Simulation summary

compound	symmetry	case	theory	remark	result	lab value
monoclinic Cu₂Ga₂Se₃Te	C2, No. 5	+3.6% shear strain between [100] and [010]	GGA-PBEsol	-	strain energy 3.685 meV/atom; tangential stress 1.441 GPa	-
hexagonal BaCaOS	P6₃mc, No. 186	-	r2SCAN+D3(BJ)-ATM	-	low-frequency dielectric constant 9	-
monoclinic Hg₃ZnSeS₂Te	Cm, No. 8	-	LDA	doubtful: it includes the strain energy of another functional's geometry	ΔE_f -0.3 eV/atom	-
tetragonal YZrC₂	P4/mmm, No. 123	-	r²SCAN	-	e-ph resistivity at 300 K (I ∥ ab) 19.05 micro-ohm cm; phonon contribution to the c-axis resistivity at 300 K 22.55 micro-ohm cm; electron mean free path at 300 K 5.557 nm	-
orthorhombic Ca₂PN₃	Cmc2₁, No. 36	-	GGA-PBEsol	-	calculated E_g 2.2 eV	-
tetragonal YNiHgSi₂	I4̄m2, No. 119	-	r²SCAN	-	D_calc 7.775 g/cc; ⟨d_NN⟩ 2.543 Å; lattice constant a 4.076 Å; lattice constant c 10.40 Å; average distance from the Hg site to its 4 nearest neighbors 2.499 Å	-
monoclinic Pb₂CdSnSe₄	P2/m, No. 10	-	HISS	-	calculated E_g 0.0 eV	-
monoclinic TaNb₃Pt	Cm, No. 8	-	optB88-vdW	doubtful: it includes the strain energy of another functional's geometry	ΔE_f -0.2 eV/atom	-
triclinic SnPb₅O₈	P1̄, No. 2	-	RS-DDH	-	calculated E_g 3.8 eV	-
monoclinic Pb₄Se₃S	Cm, No. 8	-	r²SCAN	without LO-TO splitting	top zone-centre optical mode 262 cm-1	-
double perovskite NaLa₂TaO₆	-	+3% uniaxial strain along [100], other dimensions held	HISS	-	calculated E_g 6.5 eV	-
hexagonal Ba₃Y	P6̄m2, No. 187	-	LDA	-	density of states N(E) averaged over approximately E_F ± 0.2 eV 1.504 states/eV per atom	-
LaScNi2Sn2	P-3m1	at 3 GPa	PBEsol+DMFT	-	largest lasting magnetic moment of any d shell in the paramagnetic regime 0.057 μ_B; maximum instantaneous local moment of a d shell 0.986 μ_B; quasi-particle mass in units of the bare band mass 1.178	-
monoclinic HgZnSeS	Cc, No. 9	-	GGA-PBEsol	-	lowest optical-branch frequency at the BZ center (negative for an imaginary mode) 33.44 cm-1	-
orthorhombic TaNb₂	Cmcm, No. 63	-	LDA	-	density of states N(E) averaged over approximately E_F ± 0.2 eV 1.511 states/eV per atom	-
monoclinic MnV₂S₆	C2/m, No. 12	-	r2SCAN+D3(BJ)	-	total magnetic moment per atom 0.6 μB per atom	-
trigonal Sn₃GeS₂Se₆	P3m1, No. 156	+2.4% uniaxial strain along [1-100]	HSE12	-	calculated E_g 0.8 eV	-
BaWSe4	I41/amd	-1% biaxial strain in the (001) plane	r²SCAN	-	strain energy 0.965 meV/atom; average of the two in-plane principal stresses (tension taken as positive) -0.438 GPa	-
β-Si₃N₄	P6₃/m, No. 176	at 9 GPa	DD-RSH-CAM	-	calculated smallest valence-to-conduction band gap at the same k-point 7.387 eV	Si3N4 (cubic spinel, Fd-3m) at ambient pressure: band gap = 4.8 eV (powder, soft X-ray absorption and emission spectroscopy)
rock-salt BaSe	-	-	r²SCAN	-	cell volume per atom 37 Å3/atom	volume = 35.94 Å³/atom (diffraction)
AlP	P42/mnm	-3% biaxial strain in the (100) plane	HSE	-	calculated smallest valence-to-conduction band gap at the same k-point 2.906 eV	unstrained AlP (cubic, F-43m): smallest direct gap = 3.6 eV (4.2 K, at Γ point)
Mg4Pd2GaAl	P-6m2	-	GGA-PBEsol	-	lowest optical-branch frequency at the BZ center (negative for an imaginary mode) 82.21 cm-1	-
tetragonal ZrNbTa₂Ge₂	P4mm, No. 99	-	GGA-PBEsol	-	orientationally averaged unscreened plasma frequency 4.151 eV; ab-plane unscreened plasma frequency 4.648 eV; ħω_p,c 2.913 eV; direction-averaged ρλ 16.56 10⁻¹⁶ Ω m²; ρλ perpendicular to the c-axis 14.37 10⁻¹⁶ Ω m²; ρ_0λ along c 23.85 10⁻¹⁶ Ω m²	-
Rb2BiSbO4	C2	-	vdW-DF-cx	doubtful: it relaxed to a cell whose proportions differ from the given one's by over 8%	calculated smallest valence-to-conduction band gap at the same k-point 1.712 eV	-